Simulation summary

formula  symmetry  case  functional  remark  result  experiment
hcp Ta  P63/mmc  -  PET-OMAD-S (machine-learned potential)  -  energy relative to the bcc structure 269.2 meV/atom  -
Sr2PbMnO6 (strontium lead manganese oxide)  P-3m1, no. 164  -  mBJ  not the ground state; doubtful  theoretical band gap 2.37 eV  -
ordered In0.5Ga0.5Se  R3m, no. 160  -  r2SCAN+D4  -  mean electron effective mass 0.11 electron masses  -
VWS2Se2  P3m1, no. 156  +3% biaxial strain in (0001), no Poisson relaxation  LDA  -  net magnetic moment 0.10 μB per atom  -
Ca2SbPS6  Fm-3m  -  GGA-PBE  -  density 3.155 g/cm³; mean distance to the nearest neighbour 2.530 Å; lattice constant a 9.638 Å; mean distance from the S site to its first shell of neighbours 2.277 Å  -
ScTaO4 (scandium tantalum oxide)  Cmmm, no. 65  -  SevenNet-l3i5 (machine-learned potential)  -  lowest optical phonon at the zone centre (negative if imaginary) 13.68 cm⁻¹  -
VMoN2  P4/mmm  at 3 GPa  GGA-PBEsol  doubtful  net magnetic moment 0.08 μB per atom  -
CdMnSe2 (cadmium manganese selenide)  R-3m, no. 166  -2.4% (0001) biaxial strain  MACE-MPA-0 (machine-learned potential)  -  volume 21.6 Å³ per atom  -
AlIn3O6  R3  -1.6% biaxial strain in the (0001) plane  PET-OMat-S (machine-learned potential)  -  volume 11.8 Å³ per atom  -
Pb4Sb2S5Te2  R-3m  -1.6% uniaxial strain along [1-100]  r2SCAN+rVV10  -  theoretical smallest direct gap 0.436 eV  -
K2NiO2  I4/mmm  -  GGA-PBEsol  -  largest spin moment on one atom 1.199 μB  -
TiHfSe2Te2  -  2D sheet, uniaxial ε = +1.5% along the shortest lattice translation  r²SCAN  doubtful  work function 4.89 eV  -
Mn2Zr Laves phase  -  -  GGA-PBEsol  -  formation energy -0.23 eV per atom  formation enthalpy = -74.1 kJ/mol (powder, high-temperature direct synthesis calorimetry)
Ga2Sb3N4As  Imm2  -  r²SCAN  -  density 5.987 g/cm³; mean distance to the nearest neighbour 2.080 Å; lattice constant a 3.179 Å; lattice constant b 3.324 Å; lattice constant c 33.36 Å; mean distance from the Sb site to its first shell of neighbours 2.399 Å  -
Zr3GeO8  I-42m, no. 121  +0.8% (001) biaxial strain  GGA-PBE  -  theoretical band gap 4.04 eV  -
ordered SnSe1.25S0.75  Cm, no. 8  -  r2SCAN+D3(BJ)  -  mean electron effective mass 0.36 electron masses  -